First-principles data

crystal & space group & case & method & remark & result & measured \\
\hline
tetragonal GaAs & I4mm, #107 & under 1.5 GPa pressure & rVV10 & without LO-TO splitting & maximum zone-center phonon frequency (no LO-TO splitting) 216 1/cm & GaAs (F-43m) at ambient pressure: highest zone-centre phonon 269 cm⁻¹ (far-infrared ellipsometry) \\
rock salt TiN & Fm$\bar{3}$m, #225 & (001) biaxial strain, ε$_{∥}$ = +1.5%, ε$_{⊥}$ = 0 & DFT-r2SCAN & - & near-Fermi-level density of states (DOS, window half-width ≈ 0.2 eV) 0.430 states/eV per atom; mean Fermi speed 6.996 10⁵ m/s; E$_{strain}$ 8.946 meV/atom; mean in-plane normal stress in the tension-positive convention 10.07 GPa & - \\
hexagonal AlP & P$\bar{6}$m2, #187 & - & SCAN & - & volume per atom 16.5 Å^3/atom & - \\
tetragonal MgZn$_{4}$S$_{5}$ & I$\bar{4}$m2, #119 & - & DFT-PBE & - & formation energy -0.92 eV/atom & - \\